Computed values

## rhombohedral MgPbSSe [R3m], (11-20)-oriented surface, 4.0 Å slab
DFT-PBE results
ionization potential (IP): 5.32 eV

## InGaN2 [R3m], (11-20) surface, 5.0 Å film
DFT-PBEsol results
ionization potential (IP): 5.18 eV

## InSbTe<sub>2</sub>Se, ultrathin sheet
DFT-HSE06 results
remark: doubtful
ionization potential (IP): 5.11 eV

## AsPTe3 [C2/m], sheet, 2 layers
HSE06@PBE results
ionization potential (IP): 4.68 eV

## monoclinic HfSSe [C2/m], ultrathin sheet, 2-layer slab
HSE06@PBE results
ionization potential (IP): 6.31 eV

## CaZn2Sb2, (10-11) film, about 14 Å thick, with Sn for the outermost Zn
DFT-HSE06 results
ionization potential (IP): 3.98 eV

## trigonal Ga<sub>2</sub>AlAs<sub>2</sub>Sb [P3m1], (11-20)-oriented surface, 8.3 Å slab
DFT-r2SCAN results
ionization potential (IP): 5.17 eV

## β-tin difluoride, (001)-oriented surface, 8.2 Å slab
DFT-PBEsol results
ionization potential (IP): 5.79 eV

## orthorhombic WSeTe [Pnma], ultrathin sheet, 2-layer slab
PBE+D3(BJ) results
ionization potential (IP): 4.69 eV

## wurtzite zinc(II) sulfide, (11-20)-oriented surface, 5.7 Å slab
PBEsol+D3(BJ) results
ionization potential (IP): 6.23 eV
observed: ZnS (phase not stated): ionisation energy = 7.6 eV

## TiSnF8 [Cmmm], sheet, 2 layers
PBE+D3(BJ) results
ionization potential (IP): 10.55 eV

## rhombohedral BeGeAs<sub>2</sub> [R3m], (11-20)-oriented surface, 7.7 Å slab
DFT-PBE results
ionization potential (IP): 4.99 eV

## trigonal GaAlN<sub>2</sub> [P3m1], (11-20)-oriented surface, 4.7 Å slab
DFT-PBE results
ionization potential (IP): 5.45 eV

## W4S7Te [Cm], sheet, 1 layer
HSE06@PBE results
remark: doubtful
ionization potential (IP): 5.96 eV

## tetragonal Ga<sub>3</sub>AsSb<sub>2</sub> [I-4m2], (100)-oriented surface, 8.4 Å slab
DFT (LDA) results
ionization potential (IP): 4.76 eV

## monoclinic Sb<sub>4</sub>S<sub>3</sub>Te<sub>3</sub> [Cm], ultrathin sheet, 1 layer thick
PBE+D3(BJ) results
remark: doubtful
ionization potential (IP): 5.75 eV

## orthorhombic tantalum(V) oxide (Ta<sub>2</sub>O<sub>5</sub>) [Cmmm], (010)-oriented surface, 19.7 Å slab
DFT-r2SCAN results
ionization potential (IP): 5.90 eV

## α-NaS [P-62m], (10-10) surface, 11.1 Å film
DFT-PBE results
ionization potential (IP): 3.78 eV

## tetragonal strontium titanium oxide [I4/mcm], (100)-oriented surface, 5.5 Å slab
rev-vdW-DF2 results
ionization potential (IP): 5.71 eV
observed: SrTiO3 (cubic perovskite, Pm-3m): ionisation energy = 7.5 eV ((001) face, photoelectron spectroscopy)

## AlSb [F-43m], (110) surface, 6.6 Å film
DFT-PBE results
ionization potential (IP): 4.90 eV
observed: ionisation energy = 5.15 eV (single crystal, (110) face, photoelectric threshold)

## AlBN2 [P3m1], (11-20) surface, 4.3 Å film
PW91 results
ionization potential (IP): 4.96 eV

## monoclinic Sc<sub>3</sub>AlN<sub>4</sub> [C2/m], (010)-oriented surface, 7.8 Å slab
HSEsol results
ionization potential (IP): 4.01 eV

## tetragonal Li<sub>4</sub>BaP<sub>2</sub> [I4<sub>1</sub>/amd], (110)-oriented surface, 8.2 Å slab
DFT-PBEsol results
ionization potential (IP): 3.37 eV

## orthorhombic ScAlN<sub>2</sub> [Pna2<sub>1</sub>], (010)-oriented surface, 13.7 Å slab
DFT (LDA) results
ionization potential (IP): 4.73 eV